Calculated properties

columbium carbide (space group No. 139) by DFT-PBEsol => volume 11.0 Å³/atom [experiment: NbC (Fm-3m): volume = 11.16 Å³/atom (diffraction)]
CuCrTe2 (space group P-4m2) by rev-vdW-DF2 => volume 24.4 Å³/atom
PbSiO₄ (space group No. 31) by DFT (LDA) => volume 10.5 Å³/atom
Na₃BSe₃ (space group No. 15) by DFT (LDA) => volume 22.0 Å³/atom
scandium indium aluminum nitride (ScIn₃Al₂N₆) (space group No. 8) by DFT-PBE => volume 14.1 Å³/atom
HfNbNO3 (space group P21) by DFT-PBEsol => volume 11.1 Å³/atom
bismuth gallium oxide (BiGaO₃) (space group No. 161) by MACE-MPA-0 (machine-learned potential) => volume 12.6 Å³/atom
hexagonal YPdAl (space group No. 189) by MACE-MPA-0 (machine-learned potential) => volume 20.5 Å³/atom
Na2AgAuTeSe (space group Pmm2) by DFT-PBE => volume 24.2 Å³/atom
scandium aluminum indium oxide (ScAl₂InO₆) (space group No. 8) by MACE-MPA-0 (machine-learned potential) => volume 11.4 Å³/atom
ZrTiGe₂O₈ (space group No. 71) by DFT (LDA) => volume 10.2 Å³/atom
L12 Pd₃Au by DFT-PBE => volume 16.0 Å³/atom
zinc-blende indium monoarsenide by DFT (LDA) => volume 27.8 Å³/atom [experiment: volume = 27.79 Å³/atom (diffraction)]
Pt₃Se₄S₂ (space group No. 146) by PBE+D3(BJ) => volume 18.9 Å³/atom
Sn₂Si₄C₅Ge (space group No. 8) by DFT-PBEsol => volume 13.4 Å³/atom
ordered Ta₀.₅Nb₀.₅Te₄ (space group No. 89) by CHGNet 0.3.0 (machine-learned potential) => volume 31.3 Å³/atom